Calculated properties

[HSE06+D3] tetragonal WSi2 [No. 139]: bulk modulus = 265 GPa [experimental value: bulk modulus 222 GPa]
[B3LYP] Si2ON2 [No. 36]: elastic constant C33 = 352 GPa, elastic constant C44 = 146 GPa, elastic constant C66 = 79.9 GPa
[PET-OMat (a learned potential that was trained on PBE), at its own relaxed structure and not DFT's] Heusler GaFeCo2: volume = 11.7 Å³ per atom [experimental value: volume 11.80 Å³/atom (diffraction)]
[r²SCAN] YSi2 [P6/mmm]: formation energy = -0.55 eV per atom
[r²SCAN] beta-PdH: isotropic shear modulus = 37.3 GPa, isotropic Young's modulus = 105 GPa, isotropic Poisson's ratio = 0.406, elastic constant C11 = 209 GPa, elastic constant C33 = 209 GPa, elastic constant C44 = 63.3 GPa
[LDA] barium bismuth indium sulfide (Ba2BiInS5) [No. 36]: formation energy = -1.34 eV per atom
[PBEsol] Magnéli phase W10O29: lattice constant a = 12.078 Å, lattice constant b = 3.785 Å, cell angle β = 94.44 degrees [experimental value: a = 12.08, b = 3.782, c = 23.62 Å (polycrystal, powder X-ray diffraction, on the paper's own axes)]
[LAK] BiVO8Se2 [No. 14], using the r²SCAN-relaxed structure: theoretical band gap = 2.62 eV